First-principles data

Ge<sub>3</sub>Ni<sub>2</sub>Pt<sub>2</sub>Si (space group Pm) by r2SCAN → ΔE<sub>f</sub> -0.44 eV/atom
Fe<sub>6</sub>GeZn (space group P2/m) by MACE-MPA-0 (machine-learned potential) (remark: without LO-TO splitting) → highest phonon wavenumber at q = 0 (without LO–TO splitting) 263 cm⁻¹
AuInSn (space group Cm), +2% biaxial strain in the (001) plane by LDA → length of lattice vector a 15.66 Å, lattice parameter b 4.705 Å, c 6.420 Å, mass per unit volume 10.09 g/cm^3, average nearest-neighbour interatomic distance 2.818 Å, shortest Au nearest-neighbour distance 2.793 Å
CaAl2TiO6 (space group P4/mmm) by r2SCAN → hole eff. mass (directional harmonic avg.) 0.644 mₑ
HfO<sub>4</sub>Zr (space group P2<sub>1</sub>/m), +1% biaxial strain in the (001) plane by PBEsol → maximum first-shell Hf–neighbour separation r<sub>max</sub> 2.065 Å, strain perpendicular to the (001) plane -0.775 %
Be<sub>12</sub>V (space group I4/mmm) by PBEsol → ΔE<sub>f</sub> -0.10 eV/atom
α-cristobalite-like CO<sub>2</sub> (space group P4<sub>1</sub>2<sub>1</sub>2) by PET-OMat-S (machine-learned potential) → average volume per atom 7.8 Å3/atom [experiment: CO2 (Pa-3): volume = 14.82 Å³/atom (150 K, diffraction)]
AgAl<sub>2</sub>Cu (space group P2/m), -2.4% biaxial strain in the (001) plane by r2SCAN → density of states at the Fermi level 0.295 states/eV per atom, mean Fermi velocity ⟨v<sub>F</sub>⟩ 8.921 10⁵ m/s, E(ε) − E(0) 7.649 meV/atom, avg. in-plane stress (+ = tension) -3.128 GPa
S<sub>3</sub>TeW<sub>2</sub> (space group Imm2) by PBE+D3(BJ) → average volume per atom 19.2 Å3/atom
Ru<sub>6</sub>Si<sub>4</sub>SrZr (space group P6/mmm), at 8 GPa by PBEsol → computed bandgap 0.00 eV
AgCoCu (space group P3m1), -4.5% biaxial strain in the (0001) plane by r2SCAN → net magnetization 0.00 μ_B/atom
cubic ScPb2TaO6 (space group Fm-3m) by r2SCAN+rVV10 → computed E<sub>g</sub>^dir 3.012 eV
B2 AlRh (space group Pm-3m) by LDA (remark: without LO-TO splitting) → highest phonon wavenumber at q = 0 (without LO–TO splitting) 294 cm⁻¹
antifluorite Mg2Sn (space group Fm-3m) by r2SCAN → average volume per atom 25.6 Å3/atom [experiment: volume = 25.73 Å³/atom (diffraction)]
CdSnTe3 (space group R3m), +1.5% uniaxial strain along [1-100] by PET-OMat-S (machine-learned potential) → average volume per atom 30.9 Å3/atom
Al<sub>2</sub>Ga<sub>2</sub>N<sub>3</sub>Sb (space group Pm), -2.25% biaxial strain in the (001) plane by LDA → electronic density of states near the Fermi level (within about 0.2 eV) 0.088 states/eV per atom, E(ε) − E(0) 12.16 meV/atom, avg. in-plane stress (+ = tension) -6.237 GPa
MoO<sub>5</sub>W (space group Amm2) by r2SCAN (remark: doubtful: it includes the strain energy of another functional's geometry) → ΔE<sub>f</sub> -2.17 eV/atom
Ge<sub>3</sub>Sn (space group P3m1) by SCAN → electronic density of states near the Fermi level (within about 0.2 eV) 0.069 states/eV per atom
Cu<sub>3</sub>Ni (space group R-3m), -1% biaxial strain in the (0001) plane by LDA → electronic density of states near the Fermi level (within about 0.2 eV) 0.524 states/eV per atom, mean Fermi velocity ⟨v<sub>F</sub>⟩ 5.383 10⁵ m/s, E(ε) − E(0) 2.772 meV/atom, avg. in-plane stress (+ = tension) -4.588 GPa
Cd<sub>2</sub>SeTe (space group P3m1), +1.6% biaxial strain in the (0001) plane by LDA (remark: doubtful: the gap is so narrow that the bands may be crossed or inverted) → computed bandgap 0.06 eV
CdMnSeTe (space group R3m), spins alternating (10-11) planes by PBEsol → net magnetization 0.00 μ_B/atom
CaHfO<sub>2</sub>S (space group P4/mmm) by PBE0 → computed bandgap 4.35 eV
TaNbN2 (space group Pmc21) by revPBE → computed bandgap 0.00 eV
MgY4ScOs2 (space group R-3m) by PBE → average volume per atom 22.4 Å3/atom